Crystal & Space group & Functional & Remark & Volume [A^3/atom] & measured \\
\hline
BP & P63/mmc & LDA & - & 16 & BP (F-43m): volume = 11.68 Å³/atom (diffraction) \\
rock-salt thorium monosulfide & - & r²SCAN & - & 23 & volume = 22.80 Å³/atom (diffraction) \\
hexagonal Ca₂Cl₃Br & P6̄m2 & GGA-PBEsol & - & 34 & - \\
hexagonal Hg₃AsSe₄I & P6₃mc & PBE+D3(BJ) & - & 29 & - \\
monoclinic Li₂PdPt₂SN₈ & C2/m & r²SCAN & - & 11 & - \\
AgCrSeTe & Cm & LDA & - & 22 & - \\
alpha-titanium & P6₃/mmc & GGA-PBE & - & 17 & volume = 17.64 Å³/atom (diffraction) \\
monoclinic BiSb₃Se₃Te₃ & Pm & PET-MAD-S 1.6+D3(BJ) (machine-learned potential) & - & 31 & - \\
In4Se3S & C2/m & PET-MAD-S 1.6+D3(BJ) (machine-learned potential) & - & 29 & - \\
rhombohedral ScZnGaO₄ & R3m & MACE-MPA-0 (machine-learned potential) & - & 12 & - \\
trigonal Ga₂AlP₂As & P3m1 & PET-OMAD-S (machine-learned potential) & - & 21 & - \\
trigonal Zn₂PBr & P3m1 & r²SCAN & - & 24 & - \\
trigonal Y₃TiCd₅Si₆ & P31m & PET-OMat-S (machine-learned potential) & - & 22 & - \\
cubic Ge₃N₄ (germanium(IV) nitride) & I4̄3d & r²SCAN & - & 11 & - \\
tetragonal Al₃Ga₅N₈ & I4̄m2 & GGA-PBEsol & - & 11 & - \\
Ge (germanium) & - & SCAN & - & 23 & volume = 22.64 Å³/atom (298 K, diffraction) \\
polar orthorhombic zirconium dioxide & - & SevenNet-0 (machine-learned potential) & - & 12 & volume = 11.28 Å³/atom (diffraction) \\
marcasite chromium diantimonide & - & MACE-MPA-0 (machine-learned potential) & not the ground state & 23 & volume = 22.59 Å³/atom (diffraction) \\
orthorhombic Cd₃ZnS₂Se₂ & Pmm2 & GGA-PBEsol & - & 25 & - \\
orthorhombic Au₂Ag₇InSn₂ & Amm2 & GGA-PBE & - & 20 & - \\
tetragonal LaCuOS (lanthanum copper oxysulfide) & P4/nmm & r²SCAN & - & 17 & volume = 17.00 Å³/atom (diffraction) \\
LaRu3SiGe & P63/mmc & LDA & - & 17 & - \\
monoclinic GeSiO₄ & P2₁ & MACE-MPA-0 (machine-learned potential) & - & 16 & - \\
rhombohedral ScSbSe₂Te & R3m & optB88-vdW & - & 28 & - \\
rhombohedral Li₆TeO₆ (lithium orthotellurate) & R3̄ & PET-OMAD-S (machine-learned potential) & - & 10 & volume = 9.69 Å³/atom (diffraction) \\
rhombohedral NaLiNb₂O₆ & R3 & SevenNet-l3i5 (machine-learned potential) & - & 12 & - \\
Sr3CaPd4In2 & P1 & r²SCAN & - & 25 & - \\
NiAs-type VP & P63/mmc & GGA-PBEsol & - & 13 & volume = 13.62 Å³/atom (diffraction) \\
monoclinic HfPtS₂Se₂ & Pm & r2SCAN+D3(BJ) & - & 22 & - \\
trigonal Al₂PAs & P3m1 & rVV10 & - & 22 & - \\
rock-salt lithium bromide & - & r²SCAN & - & 21 & volume = 20.81 Å³/atom (diffraction) \\
hexagonal CsCoCl₃ (cesium cobalt trichloride) & P6₃/mmc & r²SCAN & - & 27 & volume = 27.09 Å³/atom (diffraction) \\